{"formula": "InAl5P6", "sg": "Cm", "case": "uniaxial strain ε = -1% along [010]", "xc": "GGA-PBE", "hole mass (harmonic mean over directions) [m_e]": 0.408}
{"formula": "ZrGeSi2O8", "sg": "C2/m", "xc": "AM05", "hole mass (harmonic mean over directions) [m_e]": 1.499}
{"formula": "ScCu2InO4", "sg": "P2/m", "case": "-4.5% uniaxial deformation along [100], cell otherwise fixed", "xc": "GGA-PBEsol", "remark": "doubtful", "hole mass (harmonic mean over directions) [m_e]": 1.046}
{"formula": "MgCr2O4", "sg": "I41/amd", "case": "+3% (001) biaxial strain, out-of-plane dimension fixed", "xc": "r²SCAN", "hole mass (harmonic mean over directions) [m_e]": 2.324, "largest spin moment on one atom [μB]": 2.863, "energy relative to the unstrained cell [meV/atom]": 23.13, "mean in-plane stress, positive in tension [GPa]": 11.61, "experimental value": "unstrained MgCr2O4 (I41/amd): ordered moment = 1.94 μB (for Cr, neutron diffraction)"}